Within RPBE, TaNb2P3 (I4/mmm) is found to have a theoretical Eg of 0.00 eV.
Al5Co2MnPtNi (Pm) was studied in DFT-PBE (remark: doubtful: it includes the strain energy of another functional's geometry), where its ΔHf equals -0.56 eV/atom.
TiNbO4 (P-4m2) (at 8 GPa) was studied in DFT-PBE, where its electronic density of states near the Fermi level (within about 0.2 eV) equals 0.696 states/eV per atom, its spin polarization P close to the Fermi level equals 89.53 % and its highest spin magnetic moment among all atomic sites equals 0.475 Bohr magnetons.
CuGaSeTe (P4/mmm) was studied in MACE-MPA-0 (machine-learned potential), where its lowest ω_opt(Γ) (< 0 if imaginary) equals -89.29 cm^-1.
Within rev-vdW-DF2, ordered W0.5Mo0.5S2 (P-3m1) is found to have a theoretical Eg of 0.84 eV. As measured, W0.5Mo0.5S2 (alloy, P63/mmc) has a band gap of 1.4 eV (photoluminescence at ambient conditions).
Sc4AlGaN6 (C2) was studied in DFT (LDA) (remark: doubtful), where its electron effective mass equals 0.35 mₑ.
Pd3Co3Sn2 (R-3m) was studied in DFT-PBEsol, where its net magnetization equals 0.55 Bohr magnetons per atom.
MgLaLuO4 (I4mm) was studied in DFT-PBE, where its theoretical Eg^dir equals 2.991 eV.
Within SevenNet-l3i5 (machine-learned potential), W7CrN8 (P3m1) is found to have a mean atomic volume of 10.0 Å^3/atom.
Within revPBE, ordered Cd0.5Zn0.5O (P4/mmm) (remark: doubtful: it includes the strain energy of another functional's geometry) is found to have a ΔHf of -0.92 eV/atom.
PtCuAl (Imm2) was studied in DFT-PBE, where its ρ equals 11.40 g cm⁻³, its mean nearest-neighbor separation equals 2.637 angstrom, its unit-cell parameter a equals 2.816 angstrom, its b-axis length equals 3.575 angstrom, its c equals 8.266 angstrom and its ⟨d⟩ from the Pt site to its 12 NNs equals 2.706 angstrom.
millerite (NiS) was studied in DFT (r2SCAN), where its mean atomic volume equals 13.6 Å^3/atom. Measurements on it find a volume of 13.96 Å³/atom (diffraction).